DFT results

We ran r²SCAN on the (110) face of chalcopyrite TlCuSe2 (8.3 Å thick layer) and found that its ionization energy is 5.04 eV.

We ran revPBE+D3(BJ) on a P_C center in Pb2CSe2 (I-4m2) (1 out of 5) and found that its density of states N(E) averaged over approximately EF ± 0.4 eV is 0.232 states/eV per atom.

When a V_Te^× center in 2H-MoTe2 (P6_3/mmc) (in-plane strain: -2% biaxial, plane: (0001), cell size: 24 atoms, μ_Te at the Te-rich limit) is calculated with PET-OMat-S (machine-learned potential) (remark: doubtful: it includes the strain energy of another functional's geometry), the formation enthalpy is 2.45 eV.

When an ultrathin sheet of ordered HfSe1.25S0.75 is calculated with GGA-PBEsol, the ionization energy is 5.67 eV.

We ran GGA-PBEsol on a Co_Pt center in half-Heusler BiPtY (1 out of 8) (remark: doubtful) and found that its energy of substitution is 1.80 eV.

We ran HSE06@PBE on Mg2SiGeO6 (Cm) and found that its calculated maximum gap around the Fermi energy is 5.341 eV and its calculated energy gap between occupied and unoccupied states is 5.341 eV.

We ran GGA-PBEsol on a V_W^× center in ordered W0.5Mo0.5Si2 (C2/m) (simulation box of 36 atoms) and found that its avg. 1NN radial relaxation around the defect (+ outward, − inward) is -0.048 Å and its largest displacement magnitude among host-lattice atoms is 0.083 Å.

Experimentally, bulk SiO2 (P42/mnm) has an optical gap of 8.75 eV (single crystal, 290 K, optical absorption threshold). When the (0001) face of alpha-quartz SiO2 (5.5 Å thick layer) is calculated with PW91, the calculated minimum direct band gap is 3.642 eV.

When a S_Mo^× center (next to 3 S and 3 Se) in ordered MoS0.5Se1.5 (P3m1) (in-plane strain: -1% biaxial, plane: (0001), cell size: 24 atoms, μi = μi(pure element)) is calculated with MACE-MPA-0 (machine-learned potential) (remark: doubtful: it includes the strain energy of another functional's geometry), the formation enthalpy is 5.64 eV.

When Ga4TeSSe2 (P3m1) is calculated with PBE+D3(BJ), the B0 is 31 GPa.

When the (001) face of clinocervantite (SbO2) (3.9 Å thick layer) is calculated with PW91 (remark: doubtful: it includes the strain energy of another functional's geometry), the surface energy σ is 0.96 J m-2.

We ran PET-OMat-S+D3(BJ) (machine-learned potential) on the (100) face of ordered Sc0.5In0.5N (C2/m) (4.8 Å thick layer) and found that its surface energy σ is 2.38 J m-2.

We ran HSE06@PBE on an ultrathin sheet of InS (C2/m) (N = 3 layers) and found that its EA is 3.72 eV.

When the (100) face of NiCoVSi6 (I4mm) (5.4 Å thick layer) is calculated with r²SCAN (remark: doubtful: it includes the strain energy of another functional's geometry), the surface energy σ is 1.72 J m-2.

We ran GGA-PBE on a neutral W vacancy in TaWMoN3 (P3m1) (24-atom cell) and found that its density of states N(E) averaged over approximately EF ± 0.4 eV is 0.272 states/eV per atom.

We ran GGA-PBEsol on half-Heusler SnAuSc and found that its calculated energy gap between occupied and unoccupied states is 0.137 eV.

We ran PBE+D3(BJ) on an ultrathin sheet of 1T-PtSSe (N = 4 layers) and found that its energy of cleavage is 0.75 J m-2.

We ran LAK on a sheet of Al5InTe3Se3 (remark: doubtful: it includes the strain energy of another functional's geometry) and found that its mixing energy relative to isostructural In2TeSe and Al2TeSe sheets is 9.059 meV/atom.

When a (001)-cut slab of TiLiO2 (roughly 8 Å in thickness, outermost Ti sites occupied by Ni) is calculated with GGA-PBEsol, the net spin moment is 0.17 μB/atom.

When a F_O center in ordered Mg0.5Zn0.5O (R-3m) (1 out of 14) is calculated with r²SCAN, the energy of substitution is 1.49 eV.

When the (10-10) face of wurtzite Si0.5Ge0.5 (P6_3mc) (hydrogen-terminated film, 13.5 Å thick) is calculated with GGA-PBEsol, the film thickness t between the outermost non-hydrogen atom centers is 11.18 Å and the d_min (non-H atoms only) is 2.383 Å.

We ran PBE+D3(BJ) on TiGePTe2 (R3m) and found that its density of states N(E) averaged over approximately EF ± 0.2 eV is 0.441 states/eV per atom, its VRH shear modulus G is 20.25 GPa, its Young's modulus (Voigt–Reuss–Hill average) is 52.33 GPa, its C11 is 80.63 GPa, its C12 is 30.61 GPa and its C13 is 25.64 GPa.

When the (110) surface of Mn2ZnAl (P4/mmm) (7.7 Å film) is calculated with LDA, the density of states N(E) averaged over approximately EF ± 0.2 eV is 0.875 states/eV per atom, the spin polarization P close to the Fermi level is -28.10 % and the largest single-site spin moment (m_max) is 3.025 μ_B.

We ran PBE+D3(BJ) on Sn2HfS5Se (Cm) and found that its ΔEf is -0.86 eV per atom.

When a Si_In center (site 1 of 2) in ordered In0.75Ga0.25Te (P-1) (1 out of 12) is calculated with GGA-PBEsol, the density of states N(E) averaged over approximately EF ± 0.4 eV is 0.413 states/eV per atom.

When a V_Al^× center (site 4 of 4) in Al2GaN3 (P3m1) (simulation box of 48 atoms) is calculated with GGA-PBEsol (remark: doubtful), the total spin magnetic moment of the cell is 2.938 μ_B.

As measured, undoped Y2O3 (Ia-3) has an optical gap of 5.61 eV (polycrystal, Tauc analysis of the UV absorption edge). When a La_Y center in hexagonal Y2O3 (P-3m1) (1 out of 18) is calculated with HSE, the calculated maximum gap around the Fermi energy is 5.745 eV and the calculated energy gap between occupied and unoccupied states is 5.745 eV.

We ran LDA on the (100) face of RhO2 (P4_2/mnm) (4.5 Å thick layer) and found that its E_vac − EF is 6.65 eV.

When a neutral Li interstitial in Sn3Ge6Si (Cm) (30-atom cell, from the pure elements) is calculated with vdW-DF-cx (remark: doubtful: it includes the strain energy of another functional's geometry), the formation enthalpy is -0.18 eV.

When Ti4Al3Si5 (Cm) is calculated with r²SCAN, the atomic volume is 14.8 A^3/atom.

When the (10-11) face of lonsdaleite Ge (hydrogen-terminated film, 17.1 Å thick) is calculated with MS2, the ionization energy is 4.51 eV.

We ran MACE-MPA-0 (machine-learned potential) on the (110) face of 3C-SiC (F-43m) (hydrogen-terminated film, 18.6 Å thick) and found that its E_surf with the bulk solid and H2 molecules as reference states is -0.394 J m-2.